Computed values

Crystal, Symmetry, System, Method, Remark, Result, measured
Co2GaAl, P4/mmm, "(110) surface, 8.1 Å film", LDA, -, DOS within ~0.2 eV of EF 0.792 states/eV per atom, -
monoclinic InSe, #12, "2D form, 1 layer", PBE+D3(BJ), -, orientationally averaged effective hole mass (harmonic average) 0.702 m0, -
4H-CdI2, -, "Se-on-I substitution (site 1 of 2), 1 in 16", PBE+D3(BJ), doubtful, total spin magnetic moment of the cell 1 Bohr magnetons, -
1T-SnSe2, P-3m1, "sheet, 2 layers", PBE+D3, -, IP 6.10 eV, -
monoclinic MoP2, #12, -, PBEsol, -, DOS within ~0.4 eV of EF 0.274 states/eV per atom, -
(100) orthorhombic Au2InSn surface, #31, 8.1 Å film, r²SCAN, doubtful, DOS within ~0.2 eV of EF 0.329 states/eV per atom, -
wurtzite MgTe, P63mc, "(10-10) surface, 4.0 Å film", HSE06@PBE, -, theoretical Eg 3.60 eV, "bulk MgTe (β, wurtzite, P63mc): band gap = 3.49 eV (direct)"
NbMo, Cmmm, "(100) surface, 9.7 Å film", PBE, -, surface energy σ 3.07 J/m^2, -
orthorhombic HfTi2VSi4, #47, -, PBEsol, -, a 3.585 angstrom; b-axis lattice constant 4.286 angstrom; lattice constant c 7.538 angstrom; ρ 6.272 g cm⁻³; mean nearest-neighbour distance 2.567 angstrom; mean interatomic distance between hafnium and its 12 nearest neighbouring atoms 2.794 angstrom, -
TiNbGe2, Cmmm, -, PBEsol, -, incompressibility 147 GPa, -
ZrTaMo, Cmmm, "(010) surface, 6.9 Å film", PBE, -, workfunction 4.29 eV, -
rhombohedral PtTe, #166, "2D form, 2 layers", PBE, -, workfunction 4.54 eV, -
wurtzite ZnSe, -, -, PBEsol, -, average volume per atom 22.3 Å³/atom, volume = 22.39 Å³/atom (diffraction)
L12 Cu3Pt, -, -, PBEsol, -, ρ 12.96 g cm⁻³; mean nearest-neighbour distance 2.595 angstrom; a 3.669 angstrom; mean interatomic distance between copper and its 12 nearest neighbouring atoms 2.595 angstrom; mean interatomic distance between platinum and its 12 nearest neighbouring atoms 2.595 angstrom, a = 3.717 Å (cubic)
orthorhombic tridymite (SiO2), #20, "(110)-oriented surface, 13.1 Å film", HSE06@PBE, -, theoretical Eg 3.95 eV, bulk SiO2 (amorphous): band gap = 8.9 eV (approximate)
monoclinic Sn2Si3Ge5, #8, "Sb-on-Sn substitution (site 2 of 2), 1 in 6", AM05, doubtful: it includes the strain energy of another functional's geometry, substitution energy 0.53 eV, -
triclinic TaNb3P4, #1, "neutral P self-interstitial, 24-atom cell", PBEsol, -, theoretical E_gap (HOMO-LUMO) 0.000 eV, -
(100) orthorhombic BiSbSe3 surface, #62, 17.4 Å film, PBE, doubtful: the cell may not be fully relaxed, surface energy σ 0.04 J/m^2, -
orthorhombic BaCaGa4O8, #44, -, PBEsol, -, a 8.194 angstrom; b-axis lattice constant 9.158 angstrom; lattice constant c 5.161 angstrom, "a = 8.254, b = 9.208, c = 5.161 Å (293 K, diffraction, on the paper's own axes)"
(001) C49 TiSi2 surface, #63, 7.2 Å film, BLYP, -, DOS within ~0.2 eV of EF 0.461 states/eV per atom, -
hexagonal InTe, #194, "2D form, 2 layers", HSE06@PBE, -, EA 3.88 eV, -
Li5TiP3, P-1, "neutral Li-on-Ti antisite, 36-atom cell, from the pure elements", PBEsol, -, defect formation enthalpy ΔHf 3.45 eV, -
cubic Cu4IBr3, #215, -, GFN1-xTB (tight binding), -, average volume per atom 25.8 Å³/atom, -
ScAlIn2O6, R3, -, PBEsol, -, ρ 5.825 g cm⁻³; mean nearest-neighbour distance 1.989 angstrom; a 5.295 angstrom; lattice constant c 14.01 angstrom; mean interatomic distance between scandium and its 6 nearest neighbouring atoms 2.133 angstrom; mean interatomic distance between aluminum and its 6 nearest neighbouring atoms 1.950 angstrom, -
epsilon-TiO, -, -, PBE, doubtful, DOS within ~0.2 eV of EF 0.125 states/eV per atom, -
monoclinic ScInGaN3, #11, -, PBE, -, lowest q = 0 optical phonon frequency ν_opt (minus sign if imaginary) 101.0 cm⁻¹, -
monoclinic Al5InPAs5, #6, -, PET-MAD-S 1.6 (machine-learned potential), -, incompressibility 67 GPa, -
(10-10) hexagonal TaNb5N6 surface, #189, 8.9 Å film, r²SCAN, -, workfunction 4.13 eV, -
monoclinic HfNbN2, #12, -, PBE, -, formation energy -1.35 eV/atom, -
(100) tetragonal SnSiO4 surface, #82, 5.3 Å film, HSE06@PBE, -, IP 9.06 eV, -
(0001) ilmenite NiTiO3 surface, -, 9.2 Å film, PBE, -, highest spin moment of any atom 1.527 Bohr magnetons, -
cubic AgPdAl2, #225, "neutral Al vacancy, 32-atom cell", PBE, -, DOS within ~0.4 eV of EF 0.254 states/eV per atom, -